| Crystal | Space group | System | Method | Remark | Result | measured |
|---|---|---|---|---|---|---|
| AlPdLi2 | F-43m | - | PBEsol | without LO-TO splitting | highest optical phonon frequency at Γ 438 cm^-1 | - |
| ZnHgSeTe | P3m1 | - | mBJ | - | average electron effective mass 0.10 m_0 | - |
| Sn2Ge3Si3 | P3m1 | - | MACE-MPA-0 (machine-learned potential) | - | compression modulus 64 GPa | - |
| MnFeCo4Ni2 | P3m1 | +2% biaxial strain in the (0001) plane | r2SCAN | - | DOS within ~0.2 eV of EF 0.625 states/eV per atom; spin polarization near EF -52.74 %; maximum spin magnetic moment on a single atom 3.150 Bohr magnetons | - |
| Zn2CdPtSc2 | Amm2 | - | PET-OMAD-S (machine-learned potential) | without LO-TO splitting | highest optical phonon frequency at Γ 289 cm^-1 | - |
| RbAuBr4 (rubidium tetrabromoaurate) | P21/c | - | PBEsol | - | calculated direct gap Eg,dir 1.537 eV | - |
| Al2NiCo | P4/mmm | biaxially strained by +1.2% in the (100) plane | EAM (force field) | - | softest optical mode frequency at q = 0 (negative if unstable) 166.3 cm^-1 | - |
| MgHgS2 | P3m1 | +2% strain along [0001], no Poisson relaxation | PBE | - | E_strained − E_unstrained 2.541 meV atom⁻¹; uniaxial stress (+ tensile, − compressive) 1.682 GPa | - |
| Mg2CdZnTe4 | P3m1 | - | BLYP+D3(BJ) | - | elastic Debye temperature θD 171.6 K | - |
| GeSn2N4 | P21/m | uniaxial [001] strain of +2% | PBEsol | - | average electron effective mass 0.12 m_0 | - |
| FeNi2Pt | Pmmm | - | r2SCAN | - | net magnetic moment μ 1.2 μB/atom | - |
| alpha-quartz silica | - | biaxially strained by +0.75% in the (0001) plane | PET-OMat-S (machine-learned potential) | - | E_strained − E_unstrained 0.413 meV atom⁻¹; average of the two in-plane principal stresses (tension taken as positive) 0.656 GPa | - |
| WGeSi | I4mm | -2% biaxial strain in the (001) plane | PBE | - | DOS within ~0.2 eV of EF 0.184 states/eV per atom; mean Fermi speed 5.101 10⁵ m/s | - |
| InAlN2 | P3m1 | - | PBE | - | softest optical mode frequency at q = 0 (negative if unstable) 144.3 cm^-1 | - |
| CoPt2Fe9 | P4/mmm | - | PBE | - | net magnetic moment μ 2.3 μB/atom | - |
| Zn2SnMg2O5 | R3m | - | MACE-MPA-0 (machine-learned potential) | - | atomic volume 14 Å³/atom | - |
| Zn2Cd2S3Se | Pmm2 | - | LDA | - | formation enthalpy -0.7 eV/atom | - |
| Zr2SrBaO6 | Amm2 | biaxially strained by +4.5% in the (001) plane | rigid-ion Morse (force field) | doubtful | E_strained − E_unstrained 55.00 meV atom⁻¹; average of the two in-plane principal stresses (tension taken as positive) 12.47 GPa | - |
| fluorite-type purple plague | - | - | PBE | - | a-axis length 6.057 Å; density ρ 7.499 g/cm^3; mean nearest-neighbor separation 2.623 Å; min. Al–1NN distance 2.623 Å; distance from aluminum to the furthest atom in its first coordination sphere 2.623 Å | a = 6 Å (fluorite, 298 K), density 7.5 g/cm³ (C1) |
| C (carbon) | - | 2D sheet | WC | - | electron work function 4.3 eV | - |
| In3GaTe2Se2 | - | sheet, -1% uniaxial strain in its plane, at right angles to a shortest lattice vector | HSE06 | - | calculated direct gap Eg,dir 2.101 eV | - |
| Bi2S3 (bismuth sulfide) | - | 2D sheet, uniaxially strained by +6% along a shortest lattice vector | PBE | - | E_strained − E_unstrained 19.86 meV atom⁻¹; 2D uniaxial stress σ (positive in tension) 3.685 N/m | - |
| AlIn2ScO6 | R3 | at a pressure of 10 GPa | HSE06 | - | calculated direct gap Eg,dir 5.034 eV | - |
| FeMnY2O6 | P-6m2 | at a pressure of 8 GPa | r2SCAN | not the ground state; doubtful | DOS within ~0.2 eV of EF 0.141 states/eV per atom; spin polarization near EF 26.73 % | - |
| GaSe (gallium selenide) | - | 2D sheet, with the lattice vectors of GaS | r2SCAN | - | calculated direct gap Eg,dir 3.405 eV | - |
| Sn2GeSe3 | P-3m1 | biaxially strained by -2.25% in the (0001) plane | rev-vdW-DF2 | - | E_strained − E_unstrained 7.168 meV atom⁻¹; average of the two in-plane principal stresses (tension taken as positive) -1.954 GPa | - |
| PtCd2Zn | P4/mmm | -1% uniaxial strain along [001] | PBE | - | calculated energy band gap 0.0 eV | - |
| GeSc2Te4 | Cccm | - | PBE | - | density ρ 5.447 g/cm^3; mean nearest-neighbor separation 2.912 Å; a-axis length 8.408 Å; cell parameter along the b axis 11.73 Å; lattice constant c 8.323 Å | - |
| Mg2Sb3AsO12 | Cmm2 | - | PBEsol | doubtful | static dielectric constant 12 | - |
| Cs6ZnSnTe6 | Cm | - | PBE | doubtful | directional harmonic mean hole mass ⟨1/mh*⟩⁻¹ 4.209 m_0 | - |
| YRbS2 | R-3m | biaxially strained by +2% in the (11-20) plane | PBEsol | without LO-TO splitting | highest optical phonon frequency at Γ 263 cm^-1 | - |
| wurtzite zinc oxide | - | - | LDA | without LO-TO splitting | highest optical phonon frequency at Γ 576 cm^-1 | highest zone-centre phonon 551.7 cm⁻¹ (single crystal, 10 K, inelastic neutron scattering) |